{"compound": "LaGa2Al4", "space_group": "Cmmm", "system": "(100) surface, 6.3 Å film", "method": "DFT-LDA", "remark": "doubtful", "density of states within about 0.2 eV of the Fermi level [states/eV per atom]": 0.532}
{"compound": "tetragonal TiMo8", "space_group": "I4/mmm", "system": "neutral Mo vacancy (next to 6 Mo and 2 Ti), 27-atom supercell, Ti-rich conditions", "method": "DFT (PBEsol)", "remark": "doubtful", "defect formation energy [eV]": 3.51}
{"compound": "orthorhombic CuPS", "space_group": "Pnma", "system": "C replacing P, 1 of 8 replaced", "method": "MS1", "remark": "doubtful: it includes the strain energy of another functional's geometry", "substitution energy [eV]": 2.38}
{"compound": "rhombohedral Fr2HCl(10-10) surface", "space_group": "R-3m", "system": "8.2 Å slab", "method": "GAM", "electron affinity [eV]": 1.33}
{"compound": "AlSb", "system": "Cu replacing Al, 1 of 27 replaced", "method": "SevenNet-l3i5+D3(BJ) (machine-learned potential)", "substitution energy [eV]": 0.45}
{"compound": "tetragonal BaZnSe2(101) surface", "space_group": "P42/m", "system": "12.8 Å slab", "method": "DFT-LDA", "calculated band gap [eV]": 2.10}
{"compound": "monoclinic Ag2InGaSe2Te2(100) surface", "space_group": "C2", "system": "12.5 Å slab", "method": "DFT (PBEsol)", "ionization potential [eV]": 5.35}
{"compound": "ScAgGe", "space_group": "P-62m", "system": "(10-10) surface, 19.7 Å film", "method": "r2SCAN meta-GGA", "mean distance to the nearest neighbour [Å]": 2.692, "distance between the film's outermost nuclei [Å]": 18.16, "shortest distance between two atoms [Å]": 2.597}
{"compound": "rhombohedral BaSr2Cu", "space_group": "R-3m", "method": "DFT (PBEsol)", "energy of formation [eV per atom]": 0.07}
{"compound": "IrCu3", "space_group": "P63/mmc", "system": "neutral C interstitial, 24-atom cell, Cu-rich", "method": "r²SCAN-L", "remark": "doubtful: it includes the strain energy of another functional's geometry", "defect formation energy [eV]": 1.05}
{"compound": "PdCuSn4", "space_group": "Fmmm", "system": "neutral Pd vacancy, 24-atom cell", "method": "HISS", "density of states within about 0.4 eV of the Fermi level [states/eV per atom]": 0.343}
{"compound": "orthorhombic Ba5In4S7Te4", "space_group": "Imm2", "system": "Tl replacing In (next to 2 S), 1 of 8 replaced", "method": "HSE06 hybrid DFT", "lattice constant a [Å]": 4.398, "lattice constant b [Å]": 39.53, "lattice constant c [Å]": 7.436, "mean distance from the doped site to its 2 nearest neighbours [Å]": 2.523, "change in volume per atom [%]": 0.247}
{"compound": "cubic MgScRhPt(110) surface", "space_group": "F-43m", "system": "8.9 Å slab", "method": "MS-B86bl", "remark": "doubtful: it includes the strain energy of another functional's geometry", "surface energy [J/m²]": 1.52}
{"compound": "monoclinic Fe8Co2Si(100) surface", "space_group": "C2/m", "system": "20.6 Å slab", "method": "HISS", "net moment [μB per atom]": 2.42}
{"compound": "InGaSTe", "space_group": "P-3m1", "method": "r²SCAN+D3(BJ)", "remark": "doubtful: the gap is so narrow that the bands may be inverted", "hole mass (harmonic mean over directions) [m_e]": 0.226}
{"compound": "orthorhombic NbPdSi", "space_group": "Pnma", "method": "r2SCAN meta-GGA", "lattice constant a [Å]": 6.464, "lattice constant b [Å]": 3.751, "lattice constant c [Å]": 7.452, "lab value": "a = 6.43, b = 3.767, c = 7.444 Å (Guinier powder X-ray diffraction, on the paper's own axes)"}